DFT results

rutile-type SiO$_{2}$ by GW (G0W0@PBE) => theoretical direct gap E$_{g}$,dir 7.762 eV; vs expt.: optical gap = 8.75 eV (single crystal, 290 K, optical absorption threshold)
YSc2In2N5 (space group Cmcm) by HSE (remark: doubtful: it includes the strain energy of another functional's geometry) => E − E(I4mm ordering) -1.896 meV per atom
Li$_{2}$GaAlO$_{4}$ (space group C2/m, #12), under biaxial strain of +3% in the (001) plane by HSE06@PBE => theoretical direct gap E$_{g}$,dir 6.114 eV
Heusler TiCo$_{2}$Sn, P = 4.5 GPa by GGA-PBE => atomic volume 13.7 A^3/atom; vs expt.: TiCo2Sn (Fm-3m) at ambient pressure: volume = 14.02 Å³/atom (diffraction)
GeSb2SeTe3, sheet, +1% biaxial strain in its plane by optB88-vdW => theoretical direct gap E$_{g}$,dir 0.665 eV
ordered TiSi$_{0.5}$Ge$_{0.5}$ (space group Pmmm, #47), [001], [010] shear strain component = +1.12% by LDA => electronic DOS in a window of about ±0.2 eV centered on the Fermi energy 0.560 states/eV per atom, strain energy -0.205 meV per atom, stress in shear -0.334 GPa
413 MAX phase Ti$_{4}$AlN$_{3}$ by LAK (remark: doubtful: it includes the strain energy of another functional's geometry) => enthalpy of formation -1.55 eV/atom
SnZnO$_{2}$ (space group Aem2, #39) by rev-vdW-DF2 => atomic volume 14.6 A^3/atom
LaAlGe (space group P$\bar{6}$m2, #187), in the unit cell of LaGaGe by GGA-PBEsol (remark: doubtful) => electronic DOS in a window of about ±0.2 eV centered on the Fermi energy 0.162 states/eV per atom
GeSi3O8 (space group C2), -0.5% uniaxial strain along [010] by GGA-PBEsol => unit cell dimension a 7.118 angstrom, lattice parameter b 7.074 angstrom, c-axis lattice parameter 7.008 angstrom, theoretical density 2.681 g/cm3, avg. NN distance r$_{NN}$ 1.633 angstrom, shortest bond length from Ge to its first coordination sphere 1.741 angstrom
Ni (space group Fm-3m) by PW91 => magnetization M 0.60 μB per atom; vs expt.: saturation moment per atom = 0.605 μB (0 K, absolute saturation)
Cs$_{2}$KInI$_{6}$ (space group Fm$\bar{3}$m, #225) by PBE0@PBE => theoretical electronic band gap 2.91 eV
hexagonal Ag$_{2}$O by r²SCAN => electronic DOS in a window of about ±0.2 eV centered on the Fermi energy 0.589 states/eV per atom, mean Fermi velocity ⟨v$_{F}$⟩ 3.757 10⁵ m/s
alpha-Sn (space group Fd-3m) by GGA-PBEsol (remark: doubtful: two programs disagree under PBEsol) => Voigt-Reuss-Hill Poisson ratio ν$_{VRH}$ 0.276; vs expt.: Sn (beta (white tin), I41/amd): Poisson's ratio = 0.33
kesterite Cu2ZnSnSe4 (space group I-4), -0.75% biaxial strain in the (001) plane by GGA-PBEsol => strain perpendicular to the (001) plane 0.966 %
wurtzite ZnO by GGA-PBEsol (remark: without LO-TO splitting) => highest phonon wavenumber at q = 0 (without LO–TO splitting) 532 1/cm; vs expt.: highest zone-centre phonon = 551.7 cm⁻¹ (single crystal, 10 K, inelastic neutron scattering)
clinopyroxene-type LiVO$_{3}$, ε_[001] = +1.5%, uniaxial by GGA-PBEsol => strain energy 0.618 meV per atom, σ$_{uniaxial}$ (tensile > 0) 1.264 GPa
PtPI, sheet, +4% equibiaxial in-plane strain by GGA-PBEsol => avg. NN distance r$_{NN}$ 2.561 angstrom, vertical distance between the top and bottom atoms 2.857 angstrom, shortest bond length from I to its first coordination sphere 2.779 angstrom, longest I bond length in the first coordination shell 2.779 angstrom
Mg$_{2}$CdWSe$_{6}$ (space group Imm2, #44) by r²SCAN => enthalpy of formation -0.56 eV/atom
monoclinic HfO2 (space group P21/c) by r2SCAN+rVV10 => theoretical electronic band gap 4.55 eV; vs expt.: band gap = 6.0 eV (monoclinic, approximate)
Cs2FeCdSi6N6 (space group Fm-3m) by GGA-PBE => theoretical density 2.519 g/cm3, avg. NN distance r$_{NN}$ 2.011 angstrom, unit cell dimension a 12.19 angstrom, mean distance between the Si site and its first-shell neighbors 1.577 angstrom
HfZr$_{3}$Ti$_{2}$N$_{6}$ (space group P$\bar{3}$m1, #164) by LAK => electronic DOS in a window of about ±0.4 eV centered on the Fermi energy 0.330 states/eV per atom
cubic perovskite KNiF$_{3}$ (space group Pm$\bar{3}$m, #221), +1.5% biaxial strain parallel to (001), zero out-of-plane strain by PBEsol+U (remark: not the ground state; without LO-TO splitting) => highest phonon wavenumber at q = 0 (without LO–TO splitting) 461 1/cm; vs expt.: unstrained KNiF3 (cubic perovskite, Pm-3m): highest zone-centre phonon = 458 cm⁻¹ (highest of three infrared-active f1u modes, infrared absorption)
CuSbPCl (space group P3m1, #156) by MACE-MPA-0+D3(BJ) (machine-learned potential) => enthalpy of formation -0.22 eV/atom